Computed values

Sn<sub>3</sub>In<sub>2</sub>Pr<sub>3</sub> in Cmcm, orthorhombic by isotropic Eliashberg theory in r2SCAN => superconducting temperature by isotropic Eliashberg theory in r2SCAN 0.0 K
P in P6<sub>3</sub>/mmc, hexagonal by r2SCAN+D4 => volume 24.5 Å³/atom; vs observed: P (Cmce): volume 19.03 Å³/atom (293 K, diffraction)
V<sub>2</sub>MgO<sub>5</sub> in Cmcm, orthorhombic by Meep, on r2SCAN with the gap of HSE06 => wire-grid extinction ratio at 248 nm 2.8 dB, wire-grid transmittance at 248 nm 88 %
GaScZnO<sub>4</sub> in P4<sub>1</sub>22, tetragonal by r2SCAN+rVV10 => shear modulus 78 GPa, Young's modulus 205 GPa
HfMoSb4 in Cm, temperature: 300, mass of: Hf, mass: 96.0 by Boltzmann equation in r2SCAN, with Hf's mass set to 96 (remark: without scattering by electrons) => mean lattice thermal conductivity at 300 K by the Boltzmann equation in r2SCAN, with one element's mass changed 7.45 W/(m K), lattice thermal conductivity in its best direction at 300 K by the Boltzmann equation in r2SCAN, with one element's mass changed 7.98 W/(m K), lattice thermal conductivity in its worst direction at 300 K by the Boltzmann equation in r2SCAN, with one element's mass changed 7.02 W/(m K), ratio of the best direction's lattice thermal conductivity to the worst's at 300 K by the Boltzmann equation in r2SCAN, with one element's mass changed 1.14, mean lattice thermal conductivity with one isotope of each element at 300 K by the Boltzmann equation in r2SCAN, with one element's mass changed 7.53 W/(m K), lattice thermal conductivity along a at 300 K by the Boltzmann equation in r2SCAN, with one element's mass changed 7.93 W/(m K)
Sm2Pd3Si5 in Ibam by DFT (r2SCAN) => formation energy -0.86 eV/atom
Ni<sub>2</sub>La<sub>3</sub>Si<sub>3</sub> in Cmcm, orthorhombic by DFT (r2SCAN) => shear modulus 24 GPa, Young's modulus 65 GPa
CsAcNb2O7 in P4/mmm, temperature: 300, mass of: Ac, mass: 138.9 by Boltzmann equation in r2SCAN, with Ac's mass set to 138.9 => mean lattice thermal conductivity at 300 K by the Boltzmann equation in r2SCAN, with one element's mass changed 2.92 W/(m K), lattice thermal conductivity in its best direction at 300 K by the Boltzmann equation in r2SCAN, with one element's mass changed 3.92 W/(m K), lattice thermal conductivity in its worst direction at 300 K by the Boltzmann equation in r2SCAN, with one element's mass changed 0.93 W/(m K), ratio of the best direction's lattice thermal conductivity to the worst's at 300 K by the Boltzmann equation in r2SCAN, with one element's mass changed 4.23, mean lattice thermal conductivity with one isotope of each element at 300 K by the Boltzmann equation in r2SCAN, with one element's mass changed 2.92 W/(m K), mean width of the phonons, as a share of their frequency, at 300 K by the Boltzmann equation in r2SCAN, with one element's mass changed 4.81 %
AgMgLa in P-62m, hexagonal by DFT (r2SCAN) => volume 26.3 Å³/atom
dolomite-type BaSnB<sub>2</sub>O<sub>6</sub> by hybrid DFT (HSE06) => volume 12.9 Å³/atom
Nb<sub>4</sub>Ti<sub>3</sub>Ba<sub>8</sub>O<sub>24</sub> in P3m1, trigonal by DFT (r2SCAN) => density 6.03 g/cm³, energy above competing phases 20 meV/atom, cohesive energy 6.45 eV/atom
SnMgRb<sub>2</sub>Te<sub>4</sub> in I-42m, tetragonal by r2SCAN+rVV10 => volume 35.7 Å³/atom
Ga<sub>2</sub>CuLa (111) in Cmmm, orthorhombic by DFT (r2SCAN) => work function 3.59 eV
InCdAgS<sub>3</sub> (110) in C222<sub>1</sub>, orthorhombic by DFT (r2SCAN) => surface energy 0.48 J/m2
Pd4AuB in C2/m, (111) surface by DFT (r2SCAN) => work function 5.08 eV
La2Sc2Ga2O in I4/mmm, temperature: 300, mass of: La, mass: 87.6 by Boltzmann equation in r2SCAN, with La's mass set to 87.6 => mean width of the phonons, as a share of their frequency, at 300 K by the Boltzmann equation in r2SCAN, with one element's mass changed 0.84 %, share of the lattice thermal conductivity that is tunnelling between modes at 300 K by the Boltzmann equation in r2SCAN, with one element's mass changed 0.85 %, share of the heat-carrying phonons' scattering that is by four-phonon collisions at 300 K by the Boltzmann equation in r2SCAN, with one element's mass changed 6.6 %, free path beyond which half of the heat is carried at 300 K by the Boltzmann equation in r2SCAN, with one element's mass changed 52.1 nm
RhSc<sub>4</sub>Te in Pnma, orthorhombic by r2SCAN+rVV10 => bulk modulus 81 GPa
InY<sub>2</sub>Se in Cmcm, orthorhombic by DFT (r2SCAN) => bulk modulus 71 GPa
MgAl2SnAs4 in I-42m by r2SCAN+rVV10 => formation energy -0.49 eV/atom
NiCoPr<sub>4</sub> in Pmc2<sub>1</sub>, orthorhombic by DFT (r2SCAN) => bulk modulus 46 GPa
BaAl<sub>2</sub>O<sub>7</sub>B<sub>2</sub> in R32, rhombohedral by hybrid DFT (HSE06) => theoretical band gap 6.34 eV; vs observed: optical gap 6.19 eV
Ni<sub>2</sub>Se<sub>3</sub> (11-22) in P-31c, trigonal by DFT (r2SCAN) => work function 5.39 eV
AlZr<sub>5</sub>Sb<sub>3</sub> in P6<sub>3</sub>/mcm, hexagonal by DFT (r2SCAN) => net magnetic moment 0.00 μB/atom
rock-salt ZrAs by DFT (PBEsol) => phonon-limited resistivity at 300 K 33.6 μΩ cm; vs observed: ZrAs (P63/mmc): resistivity 393 μΩ cm (powder, 300 K, four-lead)